Simulation summary

[r2SCAN0] Si₂CGe (I-42d), -0.75% biaxial strain parallel to (001): computed band gap = 2.03 eV
[HSE06] Ga₄CuAg (P4/mmm): computed band gap = 0.00 eV
[GLLB-SC] gamma-GaSe (R3m), +4.5% shear strain between [11-20] and [1-100]: computed band gap = 1.81 eV [observed: unstrained GaSe (R3m): band gap 2.01 eV (295 K, photoluminescence peak)]
[r²SCAN] MgLi₂GeTe₄ (I-4), +1% biaxial strain parallel to (001): computed band gap = 1.43 eV
[HSE06] VZr₂B₄ (Immm), -2.4% biaxial strain parallel to (001): computed band gap = 0.00 eV
[AK13] Mg2Zn3Se4Te (Imm2), at 8 GPa: computed band gap = 3.24 eV
[HSE06+D3(BJ)] SbN9 (R-3), at 2 GPa: computed band gap = 3.55 eV
[WC] RbVSe2 (I-4m2): computed band gap = 0.00 eV
[DD-r2SCANH] GaInLi₂Se₄ (I-4), uniaxial strain ∥ [001]: +3%, transverse dimensions constant: computed band gap = 3.35 eV
[evGW0@r2SCAN] Au₂InScO₆ (P2/m): computed band gap = 2.41 eV
[HSE06] Ge₂SiC (P-4m2), under an applied pressure of 6 GPa: computed band gap = 0.00 eV
[rev-vdW-DF2] WTa₅ (P-3m1): computed band gap = 0.00 eV
[HSE06] wurtzite CdO (P6₃mc), starting from the wurtzite structure: computed band gap = 1.12 eV [observed: CdO (Fm-3m): band gap 0.8 eV]
[rMS-RPBEl] PdPt₆Ti (P4/mmm), under an applied pressure of 10 GPa: computed band gap = 0.00 eV
[r²SCAN] VCoO₃ (Cmcm): computed band gap = 0.96 eV
[HSE06] Cu7Si (Fm-3m), -1% uniaxial strain along [110]: computed band gap = 0.00 eV
[HSE06+D3(BJ)] ZrTe (P4/nmm), -2.4% biaxial strain in the (001) plane: computed band gap = 0.00 eV
[TPSS] InGeSb (P2₁3), same cell size and shape as AuGeSb: computed band gap = 0.00 eV
[r²SCAN] WCdBa₂O₆ (I4/m): computed band gap = 3.59 eV
[r2SCAN+SOC] Au3Si (P63/mmc): computed band gap = 0.00 eV
[HSE06] SnCd₂SeS₃ (Cm): computed band gap = 2.46 eV
[GW (G0W0@HSE06)] In2GaAlP4 (Cm): computed band gap = 2.11 eV [observed: Al0.25Ga0.25In0.5P (alloy, F-43m): band gap 2.25 eV (disordered alloy, at direct-indirect crossover composition)]
[LDA] In4Al2NSb5 (Pm): computed band gap = 0.00 eV
[HSE06] Hg₃Cd₃Se₂S₄ (Cm): computed band gap = 1.06 eV
[DSH] WSr₂O₅ (C2/c), +1.2% biaxial strain parallel to (001): computed band gap = 4.97 eV [observed: unstrained WSr2O5 (Pna21): band gap 4.0 eV (powder, UV-vis diffuse reflectance)]
[r2SCAN+D3(BJ)] Zn₃Pt₂Sc (P6/mmm), +1% (0001) biaxial strain, out-of-plane dimension fixed: computed band gap = 0.00 eV
[HSE06] RbCs₃C₄N₄ (Fmm2): computed band gap = 6.55 eV
[LDA+SOC] InSbS₄ (P2/m), under uniaxial strain of -0.5% in the [010] direction: computed band gap = 0.26 eV
[HSE12s] Al₅C₃N (P6₃mc), +1.5% biaxial strain parallel to (10-10): computed band gap = 1.44 eV [observed: unstrained Al5C3N (alloy, P63/mmc): band gap 2.2 eV]
[HISS+SOC] AlRhWNb (P4mm): computed band gap = 0.00 eV
[PBEsol] pyrochlore Ti₂Lu₂O₇, under uniaxial strain of -1% in the [001] direction: computed band gap = 2.54 eV
[HSE06] ZnGe (Cmc2₁): computed band gap = 0.00 eV